crystal; symmetry; system; measured; functional; remark; bulk modulus B [GPa]
simple cubic germanium; -; -; Ge (diamond cubic, Fd-3m): bulk modulus = 77 GPa; GGA-PBEsol; -; 79
tetragonal TaHfN; #129; -; -; PET-OMAD-S (machine-learned potential); -; 180
trigonal ordered Mg0.5Zn0.5O; #156; -; -; DFT-LDA; -; 146
rhombohedral germanium monoselenide; #160; -; GeSe (Pnma): bulk modulus = 37.9 GPa; PET-OMat-S (machine-learned potential); -; 35
rhombohedral YSc2Al2As5; #160; -; -; MACE-MPA-0 (machine-learned potential); -; 80
monoclinic InBAlN3; #4; -; -; PET-OMat-S+D3(BJ) (machine-learned potential); -; 215
tetragonal PbZnSSe; #123; -; -; PET-OMat-S (machine-learned potential); -; 53
Cs2LiAlI6; P4/mmm; -; -; PET-MAD-S 1.6 (machine-learned potential); -; 14
hexagonal MoB2 (molybdenum diboride); #194; -; MoB2 (R-3m): bulk modulus = 299 GPa (powder, synchrotron XRD in a diamond anvil cell); r2SCAN meta-GGA; -; 294
tetragonal Li5ScN2Te; #123; -; -; DFT-LDA; -; 57
cubic CsBiO3; #221; keeping the RbBiO3 lattice; -; GGA-PBEsol; -; 117
monoclinic Ba2HgO3; #15; -; -; MACE-MPA-0 (machine-learned potential); -; 54
cubic AlP (aluminium phosphide); #205; -; AlP (F-43m): bulk modulus = 95 GPa; r²SCAN+D3(BJ); -; 91
hexagonal GeSSe; #186; -; -; PBE+D3(BJ); -; 39
NaCl-type gadolinium monosulfide; -; -; bulk modulus = 120 GPa; MACE-MPA-0 (machine-learned potential); not the ground state; 78
monoclinic ordered Cd0.875Hg0.125Te; #8; -; -; SevenNet-0 (machine-learned potential); -; 35
rocksalt lead(II) telluride; #225; -; bulk modulus = 40.1 GPa; GGA-PBEsol; -; 45
Ga2TeSe; R3m; -; -; PET-OMat-S+D3(BJ) (machine-learned potential); -; 29
cubic ordered NaIn0.5Al0.5; #216; keeping the Na2InGa lattice; -; SevenNet-l3i5 (machine-learned potential); -; 28
tetragonal SnCuO2; #99; -; -; PBE+D3(BJ); -; 36
monoclinic ordered Ga0.8Al0.2P; #8; -; -; GFN1-xTB (tight binding); -; 69
CsMoF3; Pm-3m; -; -; GGA-PBEsol; -; 90
trigonal Ru2PtNi; #156; -; -; SevenNet-0 (machine-learned potential); -; 302
trigonal Cd3Mg3SSe5; #156; -; -; MACE-MPA-0+D3(BJ) (machine-learned potential); -; 47
Al3PAs2; P3m1; -; -; GFN1-xTB (tight binding); -; 69
rocksalt scandium monoantimonide; #225; -; bulk modulus = 58 GPa; GGA-PBE; -; 66
cubic CdTaO3; #221; -; -; vdW-DF; -; 188
Al4SbAs3; P-43m; -; -; GGA-PBE; -; 62
FePd; P63/mmc; -; -; MACE-MPA-0 (machine-learned potential); -; 165
tetragonal ScTaO4 (scandium orthotantalate); #119; -; -; GGA-PBE; -; 167
orthorhombic YIn2N3; #71; keeping the YSc2N3 lattice; -; GGA-PBEsol; -; 236
orthorhombic AlB3N2P2; #44; -; -; PET-OMat-S+D3(BJ) (machine-learned potential); -; 57